Computed values

Compound & Space group & Case & Method & Remark & Result & experiment \\
\hline
Na5PF2 & P4/mmm & - & PBE+D4 & - & D(E) averaged from about 0.2 eV below to about 0.2 eV above EF 0.062 states/eV per atom & - \\
In2Al5PAs6 & Cm & sheared by +5.4% between the [100] and [010] axes & DFT-PBE & - & computed Eg 0.92 eV & - \\
SnGe5N8 & R-3m & under an applied pressure of 8 GPa & DFT (LDA) & - & relative change in volume ΔV/V0 -3.032 % & - \\
HfSnS4 & - & ultrathin sheet & DFT (LDA) & - & ionisation energy 6.63 eV & - \\
KScMo2O8 & P-3m1 & under an applied pressure of 1.5 GPa & DFT-PBEsol & - & ε(0) 8.7 & - \\
Sr3CaSe4 & Cmmm & - & PET-OMAD-S+D3(BJ) (machine-learned potential) & - & min. optical phonon freq. at Γ (imag. as negative) 66.12 1/cm & - \\
delafossite AgCrO2 & - & - & DFT-PBEsol & - & V/N 11.7 A^3/atom & volume = 11.90 Å³/atom (diffraction) \\
HfNF & F-43m & - & DFT-PBEsol & - & ε(0) 29.6 & - \\
SnSi3 & P-4m2 & +2.25% [110] uniaxial strain & PET-OMat-S (machine-learned potential) & - & E_strained − E_unstrained 3.251 meV/atom; uniaxial tensile stress (negative in compression) 1.980 GPa & - \\
Pt2Ni2GeSi3 & Pm & - & DFT-PBEsol & - & length of lattice vector a 5.394 angstrom; unit cell dimension b 3.463 angstrom; c-axis length 5.831 angstrom; mass density 10.13 g/cm3; mean nearest-neighbour distance 2.344 angstrom; lattice parameter β (conventional cell) 90.22 deg & - \\
beta-SnSe & Cmcm & - & GW (G₀W₀@PBE) & doubtful & computed smallest direct gap 0.561 eV & SnSe (Pnma): smallest direct gap = 1.3 eV (bulk) \\
NaSr2O6Cl & Fm-3m & - & DFT-PBEsol & - & CBM effective mass 0.55 m₀ & - \\
Pb2Hg3S5 & I-4m2 & under biaxial strain of -3% in the (001) plane, other dimensions fixed & DFT-PBEsol & - & E_strained − E_unstrained 17.02 meV/atom; half-trace of the in-plane stress tensor (compression negative) -3.341 GPa & - \\
Mo4S5Se3 & Cm & - & HSE06@PBE & - & computed Eg 1.15 eV & - \\
Ba3B2As4 & P2_12_12_1 & - & DFT-r2SCAN & doubtful & CBM effective mass 0.78 m₀ & - \\
V4CN3 & Pm-3m & - & PET-OMat-S (machine-learned potential) & - & V/N 8.8 A^3/atom & - \\
PbAl2HfO6 & Imm2 & -2% biaxial strain in the (010) plane & HSE06@PBE & - & computed smallest direct gap 4.771 eV & - \\
GaAlN2 & P3m1 & - & PBE+D3(BJ) & - & CBM effective mass 0.25 m₀ & - \\
rutile SnO2 & P42/mnm & -1.5% uniaxial strain along [001] & DFT-PBEsol & - & E_strained − E_unstrained 2.607 meV/atom; uniaxial tensile stress (negative in compression) -4.663 GPa & - \\
GaAl2As3 & P-3m1 & - & HSEsol & - & computed Eg 0.00 eV & - \\
ZnSiN2 & P3m1 & +1% [0001] uniaxial strain & DFT-PBE & - & hole effective mass (harmonic mean over directions) 0.553 m₀; E_strained − E_unstrained 0.984 meV/atom; uniaxial tensile stress (negative in compression) 3.313 GPa & - \\
tetragonal Sr2MgMoO6 & - & - & DFT-PBE & - & ε(0) 26.7 & - \\
Ge5SiN8 & R-3m & - & HSE06@PBE & - & computed smallest direct gap 3.257 eV & - \\
MoSbBr & P-6m2 & - & rev-vdW-DF2 & - & E_f 0.02 eV/atom & - \\